Simulation summary

1. Ba2GaVO6 (Fm-3m): DFT (PBEsol) volume 12 Å³/atom
2. orthorhombic copper germanium selenide: DFT-LDA volume 21 Å³/atom [experimental value: Cu2GeSe3 (Cc): volume 21.48 Å³/atom (293 K, diffraction)]
3. ReP3 (Pnma, #62): DFT (PBE) volume 16 Å³/atom
4. PbGeSi6C6Sn2 (Pm, #6): DFT (PBE) volume 15 Å³/atom
5. selenium (P3121, #152): PBE+D4 volume 24 Å³/atom [experimental value: volume 27.10 Å³/atom (diffraction)]
6. AlGa3P2As2 (R3m, #160): r2SCAN+rVV10 volume 21 Å³/atom
7. LiGaC (F-43m): DFT-LDA volume 10 Å³/atom
8. α-cesium tin iodide: DFT (PBE) volume 50 Å³/atom [experimental value: CsSnI3 (Pnma): volume 43.59 Å³/atom (300 K, diffraction)]
9. Hf3P2Se2S (Amm2): PET-OMat-S (machine-learned potential) volume 21 Å³/atom
10. AgCrTe2 (P-3m1, #164): DFT (PBEsol) volume 23 Å³/atom
11. zirconium ditelluride (P-3m1, #164): PBE+D3(BJ) volume 28 Å³/atom
12. tungsten dioxide (P63/mmc, #194): PBE+D3(BJ) volume 12 Å³/atom [experimental value: WO2 (P21/c): volume 11.09 Å³/atom (diffraction)]
13. Na3AgTa2Sb2O12 (R3, #146): SevenNet-0 (machine-learned potential) volume 12 Å³/atom
14. PdCuSi2Ge2 (R3m, #160): r2SCAN+rVV10 volume 16 Å³/atom
15. Ag4Al3InTe8 (C2, #5): PET-OMat-S (machine-learned potential) volume 32 Å³/atom
16. ordered W0.75Mo0.25 (Immm, #71): DFT (PBE) volume 16 Å³/atom